First-principles data

Q: What does DFT (r2SCAN) give for Sr4Ca3 [I4/mmm]?
A: The formation energy is 0.0 eV atom⁻¹.

Q: What does hybrid DFT (HSE06) give for Fe1 Pd3 Pt1 [#8]?
A: The formation energy is -0.3 eV atom⁻¹.

Task: estimate the DFT (PBEsol) result for Ir1 Ni1 Si1 [#216].
Answer: formation energy -0.6 eV atom⁻¹

Task: estimate the hybrid DFT (HSE06) result for Fe2 Ga3 Ir4 Pd2 Ti4 Zn1 [#42] (remark: doubtful: it includes the strain energy of another functional's geometry).
Answer: formation energy -0.7 eV atom⁻¹

Q: What does DFT (r2SCAN) give for Mg6 Pd5 Sn1 [#71]?
A: The formation energy is -0.6 eV atom⁻¹.

Q: What does hybrid DFT (HSE06) give for CdGeO3 perovskite [#62]?
A: The formation energy is -1.4 eV atom⁻¹.

Q: What does DFT (r2SCAN) give for Ag1 Al1 Co1 Ti1 [#99]?
A: The formation energy is -0.2 eV atom⁻¹.

Task: estimate the hybrid DFT (HSE06) result for chalcopyrite CdGeAs2 [#122].
Answer: formation energy -0.2 eV atom⁻¹
When CdGeAs2 (I-42d) is measured, the formation enthalpy is -64.8 kJ/mol.

Q: What does DFT (r2SCAN) give for Al4 As4 Ga1 Sb1 [#119]?
A: The formation energy is -0.5 eV atom⁻¹.

Task: estimate the hybrid DFT (HSE06) result for Ca3Co4Ga2 [C2/m] (remark: doubtful: it includes the strain energy of another functional's geometry).
Answer: formation energy -0.2 eV atom⁻¹

Task: estimate the DFT (LDA) result for Al1 Ga1 S3 [#161].
Answer: formation energy -1.0 eV atom⁻¹

Q: What does DFT (r2SCAN) give for Cd2 Hg2 S5 Te1 Zn2 [#1]?
A: The formation energy is -0.6 eV atom⁻¹.

Task: estimate the DFT (r2SCAN) result for TaNb4Mo5 [P4/mmm].
Answer: formation energy -0.1 eV atom⁻¹

Task: estimate the TM result for Au5 Hf1 [#12] (remark: doubtful: it includes the strain energy of another functional's geometry).
Answer: formation energy -0.3 eV atom⁻¹

Task: estimate the HSE06+D3(BJ) result for S3 Te1 W2 [#8] (remark: doubtful: it includes the strain energy of another functional's geometry).
Answer: formation energy -0.7 eV atom⁻¹

Task: estimate the DFT (LDA) result for a two-dimensional crystal of Fe2 Te1 [#164] (layer number N = 1) (remark: doubtful).
Answer: formation energy 0.0 eV atom⁻¹

Task: estimate the hybrid DFT (HSE06) result for Cd2 S1 Se5 Sn4 [#65] (remark: doubtful: it includes the strain energy of another functional's geometry).
Answer: formation energy -0.4 eV atom⁻¹

Task: estimate the DFT (LDA) result for Pd3 Ta1 [#11] (remark: doubtful: it includes the strain energy of another functional's geometry).
Answer: formation energy -0.5 eV atom⁻¹
As measured, Pd3 Ta1 (I4/mmm) has a formation enthalpy of -144.4 kJ/mol (direct synthesis calorimetry at 1473 K).

Task: estimate the DFT (r2SCAN) result for AlGaPSb [Pm].
Answer: formation energy -0.4 eV atom⁻¹

Task: estimate the vdW-DF-C09 result for Ir1 Mo2 V1 Zr2 [#63] (remark: doubtful: it includes the strain energy of another functional's geometry).
Answer: formation energy -0.4 eV atom⁻¹

Q: What does DFT (LDA) give for Al2 Ti3 Zn1 [#123] (remark: doubtful: it includes the strain energy of another functional's geometry)?
A: The formation energy is -0.4 eV atom⁻¹.

Q: What does r2SCAN-L give for S1 Sb4 Sc4 Se3 [#107] (remark: doubtful: it includes the strain energy of another functional's geometry)?
A: The formation energy is -1.1 eV atom⁻¹.

Q: What does r2SCAN+D3(BJ) give for Al4 As1 In1 P3 Sb1 [#8] (remark: doubtful: it includes the strain energy of another functional's geometry)?
A: The formation energy is -0.5 eV atom⁻¹.

Task: estimate the DFT (r2SCAN) result for Nb2CrFe3 [P63/mmc] (remark: doubtful).
Answer: formation energy 0.0 eV atom⁻¹